compound & space group & case & measured & method & result \\
\hline
PtMn & P4/mmm & - & a = 2.83, c = 3.66 Å (diffraction) & r2SCAN & lattice parameter along the a axis 2.847 Å; c-axis lattice parameter 3.646 Å \\
Au14AgAl & P4/mmm & - & - & r2SCAN & lattice parameter along the a axis 5.812 Å; c-axis lattice parameter 8.222 Å \\
gamma-GaSe & R3m & Re substituting for Ga (site 2 of 2), 25% Re & - & r2SCAN+rVV10 & lattice parameter along the a axis 3.695 Å; c-axis lattice parameter 24.16 Å; ⟨d⟩ from the doped site to its 4 NNs 2.418 Å; volumetric strain based on volume per atom -2.925 % \\
NbAu$_2$ intermetallic & Cmmm & - & - & r2SCAN & lattice parameter along the a axis 4.661 Å; unit-cell parameter b 8.075 Å; c-axis lattice parameter 2.742 Å; ρ 15.66 g/cm^3; ⟨d$_{NN}$⟩ 2.708 Å; mean separation ⟨d⟩ between niobium and its 14 closest neighbors 2.981 Å \\
Cd1 Cu2 S2 Se2 Sn1 & C2 & Se-site Br, on 1 of 8 sublattice sites & - & r2SCAN & lattice parameter along the a axis 12.57 Å; unit-cell parameter b 5.729 Å; c-axis lattice parameter 5.734 Å; ⟨d⟩ from the doped site to its 4 NNs 2.780 Å; volumetric strain based on volume per atom 1.520 % \\
MnCo$_4$In$_3$ intermetallic & C2/m & - & - & r2SCAN & lattice parameter along the a axis 7.473 Å; unit-cell parameter b 4.316 Å; c-axis lattice parameter 7.511 Å; ρ 9.225 g/cm^3; ⟨d$_{NN}$⟩ 2.598 Å; mean separation ⟨d⟩ between indium and its 8 closest neighbors 2.652 Å \\
PtPd$_3$In$_4$ intermetallic & R-3m & - & - & r2SCAN & lattice parameter along the a axis 4.625 Å; c-axis lattice parameter 22.68 Å \\
scandium zinc oxide (Sc$_2$Zn$_2$O$_5$) & R3m & Sc-site Pb (5-fold site), on 1 of 8 sublattice sites & - & r2SCAN & lattice parameter along the a axis 3.382 Å; c-axis lattice parameter 34.12 Å; ⟨d⟩ from the doped site to its 5 NNs 2.187 Å; volumetric strain based on volume per atom 2.625 % \\
MgZn2O3 & C2221 & - & - & HSE06 & lattice parameter along the a axis 4.550 Å; unit-cell parameter b 13.72 Å; c-axis lattice parameter 4.572 Å; ρ 4.726 g/cm^3; ⟨d$_{NN}$⟩ 1.970 Å; minimum nearest-neighbour distance 1.964 Å \\
cubic SrFeO$_3$ & - & Fe-site Rh, with 25% rhodium & - & PBEsol & lattice parameter along the a axis 3.816 Å; ⟨d⟩ from the doped site to its 6 NNs 1.968 Å; volumetric strain based on volume per atom 2.312 % \\
Ag2 Hg1 S3 Si1 Te1 & Cm & - & - & HSE06 & lattice parameter along the a axis 8.248 Å; unit-cell parameter b 8.031 Å; c-axis lattice parameter 7.152 Å; ρ 5.636 g/cm^3; ⟨d$_{NN}$⟩ 2.344 Å; mean separation ⟨d⟩ between silicon and its 3 closest neighbors 2.131 Å \\
Rb2 Se5 Si2 & C2/c & Se-site Te (site 2 of 6), on 1 of 20 sublattice sites & - & PBEsol & lattice parameter along the a axis 16.02 Å; unit-cell parameter b 16.09 Å; c-axis lattice parameter 9.299 Å; ⟨d⟩ from the doped site to its 2 NNs 2.512 Å; volumetric strain based on volume per atom 0.222 % \\